DFT results

crystal & symmetry & system & observed & theory & result \\
\hline
TiIr & P4/mmm & - & volume 14.74 Å³/atom (diffraction) & LDA & volume 14.3 Å³/atom \\
Al₄AsSb₃ & P3m1 & -1.5% strain applied along the [0001] axis & - & PET-OMat-S (machine-learned potential) & isotropic average of the lattice thermal conductivity tensor at 300 K 21.79 W/(m K); lattice thermal conductivity perpendicular to the c axis at 300 K 23.72 W/(m K); c-axis lattice thermal conductivity at 300 K 17.94 W/(m K); direction-averaged lattice contribution to the thermal conductivity at 300 K with every element isotopically pure 22.09 W/(m K) \\